Computed values

Formula & Symmetry & Case & Theory & Remark & Mean electron effective mass [electron masses] & experiment \\
\hline
ordered W$_{0.5}$Mo$_{0.5}$S$_{2}$ & #187 & - & optB88-vdW & - & 0.56 & - \\
TiZrGe$_{4}$O$_{12}$ & #5 & under +1.2% shear between [001] and [010] & PBE & doubtful & 1.73 & - \\
IGZO & #160 & biaxially strained by -0.75% in the (0001) plane & PBE & - & 0.18 & unstrained InGaZnO4 (R-3m): electron mass 0.2 m_e (Seebeck coefficient against carrier density) \\
GeAl$_{2}$SnO$_{6}$ & #146 & - & PBEsol & - & 0.66 & - \\
potassium hexabromoselenate & #225 & uniaxially strained by +1% along [111] & PBE & doubtful & 0.39 & - \\
rhombohedral perovskite lanthanum gallate & - & uniaxially strained by -0.75% along [0001] & r2SCAN+D4 & - & 0.49 & - \\
SnSi4C5 & I-4m2 & +1.5% biaxial strain in the (100) plane, other dimensions held & PBE & - & 0.30 & - \\
silica & #1 & biaxially strained by +1% in the (001) plane & PBEsol & - & 0.58 & SiO2 (amorphous): electron mass 0.5 m_e (film, tunnelling effective mass, thermally grown thin oxide, Fowler-Nordheim tunnelling) \\